- InGa2Al2P2As3 (Pm): GGA-PBEsol mean interatomic distance between gallium and its 4 nearest neighbouring atoms 2.429 Å, mean interatomic distance between indium and its 4 nearest neighbouring atoms 2.558 Å
- ordered NiGa0.5Al0.5 (Fm-3m), (110) surface, 8.1 Å film: r²SCAN average nearest-neighbour interatomic distance 2.433 Å, slab thickness between the outermost nuclei 6.359 Å, separation of the closest pair of atoms 2.386 Å
- AlVC2 (P3m1), neutral C monovacancy (next to 1 Al and 3 V), 32-atom cell: GGA-PBEsol mean density of states in a window of roughly ±0.4 eV centred on EF 0.283 states/eV per atom
- TiTaGe2Si2 (C2), (100) surface, 4.2 Å film: GGA-PBEsol average nearest-neighbour interatomic distance 2.536 Å, slab thickness between the outermost nuclei 2.550 Å, separation of the closest pair of atoms 2.457 Å
- MgGeBr6, Sn substituting for Ge in a sheet, 1 in 4: revPBE ionization potential (IP) 7.07 eV
- hexagonal CsCdBr3, substitutional In on the Cd site, 1 in 6: r²SCAN a 7.768 Å, unit-cell parameter c 6.817 Å, average distance from the dopant site to its 6 nearest neighbors 2.897 Å, per-atom volume change ΔV/V0 1.197 %
- Au, (110) surface, 13.0 Å film: GGA-PBE mean density of states in a window of roughly ±0.2 eV centred on EF 0.281 states/eV per atom
- Ga3Se2S (Cm): PBE+D3(BJ) formation energy -0.62 eV/atom
- Y4HfTi2SnO14 (C2/m): GGA-PBEsol electron effective mass m* 1.46 m₀
- NaAgO (F-43m), (110) surface, 10.1 Å film: RPBE work function φ 3.36 eV
- ordered Cd0.5Zn0.5Te (R3m), (11-20) surface, 6.6 Å film: PBE0@PBE calculated direct gap Eg,dir 3.112 eV
- Au2Cu (P-3m1), (0001) surface, 13.2 Å film: GGA-PBEsol work function φ 4.98 eV
- ordered TaAs0.5P0.5 (Imm2): GGA-PBE (remark: without LO-TO splitting) highest Γ-point phonon frequency 375 cm^-1
- Be2Ir4GaAl (R-3m), substitutional Ge on the Al site, 1 in 4: TPSS (remark: doubtful: it includes the strain energy of another functional's geometry) substitution energy 0.97 eV
- tetradymite-type Sb2SeTe2 (R-3m): HSEsol (remark: doubtful: the step to a band edge, which was taken from another method's bands, may not hold here) calculated energy band gap 0.00 eV [experimental value: band gap = 0.34 eV (296 K, optical transmission)]
- ordered Cd0.5Hg0.5S (P3m1), (11-20) surface, 6.2 Å film: HSE06@PBE ionization potential (IP) 6.54 eV